1. Li-In compound LiIn (No. 227): r²SCAN+D4 isotropic shear modulus 20.7 GPa, isotropic Young's modulus 53.1 GPa, isotropic Poisson's ratio 0.283, elastic constant C11 51.1 GPa, elastic constant C12 35.6 GPa, elastic constant C13 35.6 GPa [experimental value: C11 55.89 GPa (single crystal, 293 K, ultrasonic), C12 41.69 GPa (single crystal, 293 K, ultrasonic)]
2. rocksalt SrTe (No. 225): HSE06+D3 isotropic shear modulus 24.5 GPa, isotropic Young's modulus 60.8 GPa, isotropic Poisson's ratio 0.240, elastic constant C11 99.8 GPa, elastic constant C12 8.7 GPa, elastic constant C13 8.7 GPa
3. Mn3O4 (I41/amd): vdW-DF2 isotropic shear modulus 44.4 GPa, isotropic Young's modulus 118 GPa, isotropic Poisson's ratio 0.325, elastic constant C11 235 GPa, elastic constant C12 79.7 GPa, elastic constant C13 79.6 GPa
4. chromite (FeCr2O4): r²SCAN+rVV10 isotropic shear modulus 62.7 GPa, isotropic Young's modulus 170 GPa, isotropic Poisson's ratio 0.358, elastic constant C11 259 GPa, elastic constant C12 170 GPa, elastic constant C13 170 GPa [experimental value: shear modulus 104.9 GPa (chromite, spinel, single crystal, 298 K), C11 322 GPa (chromite, spinel, single crystal, 298 K), C12 144 GPa (chromite, spinel, single crystal, 298 K)]
5. C49 ZrSi2: DFT-r2SCAN isotropic shear modulus 101 GPa, isotropic Young's modulus 240 GPa, isotropic Poisson's ratio 0.193, elastic constant C11 249 GPa, elastic constant C12 77.3 GPa, elastic constant C13 87.1 GPa [experimental value: Young's modulus 268 GPa (293 K), Poisson's ratio 0.22]
6. calcite (CaCO3): DFT-PBE isotropic shear modulus 31.7 GPa, isotropic Young's modulus 83.1 GPa, isotropic Poisson's ratio 0.312, elastic constant C11 144 GPa, elastic constant C12 56.8 GPa, elastic constant C13 51.6 GPa [experimental value: shear modulus 32 GPa (calcite, 298 K, polycrystalline average), Young's modulus 85 GPa (calcite), Poisson's ratio 0.32 (calcite, isotropic polycrystal average), C11 144.5 GPa (calcite, single crystal, 298 K), C12 53.9 GPa (calcite), C13 51.1 GPa (calcite)]
7. inyoite (CaB3O3(OH)5·4H2O): vdW-DF-cx (remark: it relaxed far from the starting structure) isotropic shear modulus 18.3 GPa, isotropic Young's modulus 46.2 GPa, isotropic Poisson's ratio 0.265, elastic constant C11 64.8 GPa, elastic constant C12 19.1 GPa, elastic constant C13 19.0 GPa
8. crednerite (CuMnO2): HSEsol isotropic shear modulus 47.3 GPa, isotropic Young's modulus 127 GPa, isotropic Poisson's ratio 0.344, elastic constant C11 138 GPa, elastic constant C12 60.7 GPa, elastic constant C13 90.3 GPa
9. TmZn (Pm-3m): B3LYP isotropic shear modulus 37.4 GPa, isotropic Young's modulus 94.1 GPa, isotropic Poisson's ratio 0.258, elastic constant C11 98.2 GPa, elastic constant C12 48.1 GPa, elastic constant C13 48.1 GPa [experimental value: shear modulus 38.1 GPa (single crystal, 300 K, Hill average of measured single-crystal elastic constants), Young's modulus 97 GPa (single crystal, 300 K, Hill average of measured single-crystal elastic constants), Poisson's ratio 0.27 (single crystal, 300 K, Hill average of measured single-crystal elastic constants), C11 103.03 GPa (300 K), C12 55.23 GPa (300 K)]
10. zincblende BAs: r²SCAN0 isotropic shear modulus 146 GPa, isotropic Young's modulus 331 GPa, isotropic Poisson's ratio 0.134, elastic constant C11 309 GPa, elastic constant C12 71.7 GPa, elastic constant C13 71.7 GPa [experimental value: shear modulus 128 GPa (zinc blende, single crystal, from measured elastic constants), Young's modulus 388 GPa (cubic, single crystal), Poisson's ratio 0.22 (cubic), C11 291 GPa (single crystal, 295 K, picosecond interferometry), C12 79.5 GPa (zinc blende, single crystal, from C11 and literature bulk modulus)]
11. NaCl-type YbSe: SCAN isotropic shear modulus 44.7 GPa, isotropic Young's modulus 107 GPa, isotropic Poisson's ratio 0.197, elastic constant C11 155 GPa, elastic constant C12 10.9 GPa, elastic constant C13 10.9 GPa
12. eskolaite (Cr2O3): RPBE isotropic shear modulus 98.6 GPa, isotropic Young's modulus 253 GPa, isotropic Poisson's ratio 0.280, elastic constant C11 297 GPa, elastic constant C12 117 GPa, elastic constant C13 149 GPa [experimental value: shear modulus 129 GPa, Young's modulus 314 GPa (experimental value quoted through Pina et al.), Poisson's ratio 0.276 (α-Al2O3 type (trigonal), single crystal, 293 K, Hill average, ultrasonic pulse), C11 374 GPa (single crystal), C12 148 GPa (single crystal), C13 175 GPa (single crystal)]
13. hexagonal TiB2: optB86b-vdW isotropic shear modulus 258 GPa, isotropic Young's modulus 579 GPa, isotropic Poisson's ratio 0.124, elastic constant C11 651 GPa, elastic constant C12 69.7 GPa, elastic constant C13 109 GPa [experimental value: shear modulus 230 GPa (300 K), Young's modulus 510 GPa (fibre), Poisson's ratio 0.11 (298 K), C11 660 GPa (single crystal, dynamic resonance), C12 49 GPa (by resonant ultrasound spectroscopy, on a single crystal), C13 98.4 GPa (single crystal, 300 K, rectangular parallelepiped resonance)]
14. rubidium copper chloride Rb2CuCl4 (No. 64): r²SCAN+D3 isotropic shear modulus 8.92 GPa, isotropic Young's modulus 23.4 GPa, isotropic Poisson's ratio 0.309, elastic constant C11 49.4 GPa, elastic constant C12 13.2 GPa, elastic constant C13 13.2 GPa
15. half-Heusler ZrNiSn (F-43m): DFT-PBE isotropic shear modulus 73.1 GPa, isotropic Young's modulus 183 GPa, isotropic Poisson's ratio 0.250, elastic constant C11 233 GPa, elastic constant C12 66.6 GPa, elastic constant C13 66.6 GPa [experimental value: shear modulus 75.1 GPa (half-Heusler, isotropic polycrystal, printed as c44, RUS), Young's modulus 241.1 GPa (half-Heusler, polycrystal, nanoindentation), Poisson's ratio 0.262 (half-Heusler, polycrystal, PECS sintered)]
16. lutetium oxide Lu2O3 (No. 206): DFT (LDA) isotropic shear modulus 75.6 GPa, isotropic Young's modulus 198 GPa, isotropic Poisson's ratio 0.310, elastic constant C11 258 GPa, elastic constant C12 132 GPa, elastic constant C13 132 GPa [experimental value: shear modulus 69.31 GPa (Mn2O3 type, polycrystal, 293 K, 96% dense, resonance), Young's modulus 180 GPa (cubic), Poisson's ratio 0.287 (polycrystal, 95.7% dense, 293 K, sonic resonance)]
17. Be4Si2O7(OH)2 (Cmc21): DFT-PBEsol isotropic shear modulus 73.3 GPa, isotropic Young's modulus 161 GPa, isotropic Poisson's ratio 0.0949, elastic constant C11 207 GPa, elastic constant C12 2.9 GPa, elastic constant C13 21.4 GPa
18. NaCl-type TbN: BEEF-vdW isotropic shear modulus 119 GPa, isotropic Young's modulus 284 GPa, isotropic Poisson's ratio 0.195, elastic constant C11 318 GPa, elastic constant C12 74.5 GPa, elastic constant C13 74.5 GPa
19. Ta2AlC MAX phase: revPBE+D3 isotropic shear modulus 137 GPa, isotropic Young's modulus 339 GPa, isotropic Poisson's ratio 0.236, elastic constant C11 371 GPa, elastic constant C12 132 GPa, elastic constant C13 140 GPa [experimental value: shear modulus 121 GPa (polycrystal, experiment), Young's modulus 292 GPa (211 MAX phase), Poisson's ratio 0.2 (211 MAX phase)]
20. δ-MoN (No. 186): rev-vdW-DF2 isotropic shear modulus 218 GPa, isotropic Young's modulus 542 GPa, isotropic Poisson's ratio 0.241, elastic constant C11 554 GPa, elastic constant C12 197 GPa, elastic constant C13 231 GPa [experimental value: shear modulus 190 GPa (ultrasonic sound velocities)]
21. Ti2SnC MAX phase: AM05 isotropic shear modulus 103 GPa, isotropic Young's modulus 250 GPa, isotropic Poisson's ratio 0.219, elastic constant C11 283 GPa, elastic constant C12 86.2 GPa, elastic constant C13 79.9 GPa [experimental value: shear modulus 83.9 GPa, Young's modulus 207.4 GPa, Poisson's ratio 0.24]
22. η-TiNi3 (P63/mmc): LAK isotropic shear modulus 98.3 GPa, isotropic Young's modulus 253 GPa, isotropic Poisson's ratio 0.287, elastic constant C11 341 GPa, elastic constant C12 140 GPa, elastic constant C13 107 GPa
23. L12 FeNi3: B3LYP isotropic shear modulus 72.0 GPa, isotropic Young's modulus 189 GPa, isotropic Poisson's ratio 0.314, elastic constant C11 217 GPa, elastic constant C12 145 GPa, elastic constant C13 145 GPa [experimental value: C11 246 GPa (298 K), C12 148 GPa (298 K)]
24. LiSrAlF6 (LiSAF): DFT-PBE isotropic shear modulus 29.5 GPa, isotropic Young's modulus 75.8 GPa, isotropic Poisson's ratio 0.283, elastic constant C11 95.4 GPa, elastic constant C12 35.1 GPa, elastic constant C13 42.0 GPa [experimental value: Young's modulus 109 GPa (trigonal, 300 K)]
25. NASICON-type RbTi2(PO4)3: RPBE isotropic shear modulus 54.6 GPa, isotropic Young's modulus 140 GPa, isotropic Poisson's ratio 0.280, elastic constant C11 155 GPa, elastic constant C12 59.8 GPa, elastic constant C13 85.2 GPa
26. C (No. 227): r²SCAN+D3 isotropic shear modulus 554 GPa, isotropic Young's modulus 1183 GPa, isotropic Poisson's ratio 0.0669, elastic constant C11 1120 GPa, elastic constant C12 123 GPa, elastic constant C13 123 GPa [experimental value: shear modulus 540 GPa (diamond), Young's modulus 1200 GPa (diamond, 298 K), Poisson's ratio 0.069 (diamond, CVD diamond), C11 1079 GPa (diamond, single crystal, 298 K, adiabatic), C12 125 GPa (diamond, single crystal, 298 K, adiabatic)]
27. Er (P63/mmc): vdW-DF-cx isotropic shear modulus 30.6 GPa, isotropic Young's modulus 75.3 GPa, isotropic Poisson's ratio 0.230, elastic constant C11 85.1 GPa, elastic constant C12 24.7 GPa, elastic constant C13 25.9 GPa [experimental value: shear modulus 29.6 GPa (hcp), Young's modulus 73.4 GPa (hcp), Poisson's ratio 0.24 (hcp), C11 84.1 GPa (295 K, measured values compiled by Hearmon), C12 30.5 GPa (hcp, single crystal, 298 K, adiabatic), C13 22.7 GPa (hcp, single crystal, 298 K)]
28. hcp Y (No. 194): HSE06+D3 isotropic shear modulus 32.1 GPa, isotropic Young's modulus 77.3 GPa, isotropic Poisson's ratio 0.204, elastic constant C11 94.5 GPa, elastic constant C12 30.2 GPa, elastic constant C13 16.3 GPa [experimental value: shear modulus 25.5 GPa (α), Young's modulus 65 GPa, Poisson's ratio 0.243 (α), C11 78 GPa, C12 29.3 GPa (hexagonal, single crystal, 75 K), C13 20 GPa (hexagonal, single crystal, 298 K)]
29. Mo2BC (No. 63): BLYP isotropic shear modulus 158 GPa, isotropic Young's modulus 399 GPa, isotropic Poisson's ratio 0.265, elastic constant C11 465 GPa, elastic constant C12 191 GPa, elastic constant C13 184 GPa [experimental value: Young's modulus 460 GPa (orthorhombic)]
30. Ca2Fe2O5 (Pnma): r²SCAN+rVV10 isotropic shear modulus 59.0 GPa, isotropic Young's modulus 155 GPa, isotropic Poisson's ratio 0.317, elastic constant C11 212 GPa, elastic constant C12 97.8 GPa, elastic constant C13 99.3 GPa
31. kagome CsTi3Bi5: r²SCAN+D4 isotropic shear modulus 16.2 GPa, isotropic Young's modulus 40.8 GPa, isotropic Poisson's ratio 0.264, elastic constant C11 85.8 GPa, elastic constant C12 36.9 GPa, elastic constant C13 13.5 GPa
32. spinel FeV2O4: revPBE isotropic shear modulus 40.0 GPa, isotropic Young's modulus 111 GPa, isotropic Poisson's ratio 0.392, elastic constant C11 211 GPa, elastic constant C12 153 GPa, elastic constant C13 153 GPa